DFT results

* platinum(IV) fluoride (I4₁md, #109), uniaxial strain ε = +1.5% along [110]: HSE06 hybrid DFT calculated band gap 3.38 eV
* Ga₂Cu₂ZrHf (P6̄m2, #187), P6̄m2 site ordering, fraction of unlike pairs = 25%: DFT (PBEsol) density of states within about 0.4 eV of the Fermi level 0.525 states/eV per atom
* AlInZn₄O₇ (P6₃/mmc, #194), -2.4% [11̄00] uniaxial strain, lateral dimensions fixed: r2SCAN meta-GGA energy relative to the unstrained cell 5.170 meV/atom, uniaxial stress, positive in tension -5.988 GPa
* Mn4Ga2GeC (P-3m1): DFT (PBEsol) formation energy -0.11 eV per atom
* Al₃Pd₂RhY₂La (Amm2, #38): WC density of states within about 0.2 eV of the Fermi level 0.703 states/eV per atom
* montroydite (mercury monoxide), uniaxial strain ε = -1.6% along [010]: r2SCAN+D3(BJ) lattice constant a 6.706 Å, lattice constant b 5.404 Å, lattice constant c 3.549 Å, density 11.19 g/cm³, mean distance to the nearest neighbour 2.059 Å, shortest distance from O to its first shell of neighbours 2.059 Å [experimental value: HgO (Pnma): a = 6.613, b = 5.521, c = 3.522 Å (diffraction, on the paper's own axes); unstrained HgO (montroydite, Pnma): density 11.193 g/cm³ (X-ray density from cell volume, diffraction)]
* Sr₂SiPtO₆ (I4/m, #87): SevenNet-l3i5+D3(BJ) (machine-learned potential) (remark: without LO-TO splitting) highest zone-center phonon frequency 765 cm⁻¹
* MgCdZnPbS4 (I-4): r2SCAN meta-GGA calculated smallest direct gap 2.656 eV
* Cu4Hg2SnGeO8 (Amm2): MACE-MPA-0 (machine-learned potential) volume 13.8 Å³ per atom
* Fe2P-type dipalladium silicide, uniaxial strain ε = -1.5% along [112̄0]: DFT-LDA density of states within about 0.2 eV of the Fermi level 0.204 states/eV per atom, energy relative to the unstrained cell 1.113 meV/atom, uniaxial stress, positive in tension -1.789 GPa
* TiMo3S2Se4Te2 (P3m1): SOGGA (remark: doubtful: it includes the strain energy of another functional's geometry) formation energy -0.70 eV per atom
* Al₃AuIn₃Ge₂ (P6̄2m, #189), biaxial ε_∥ = +1.2%, (101̄0) plane: DFT-LDA density of states within about 0.2 eV of the Fermi level 0.390 states/eV per atom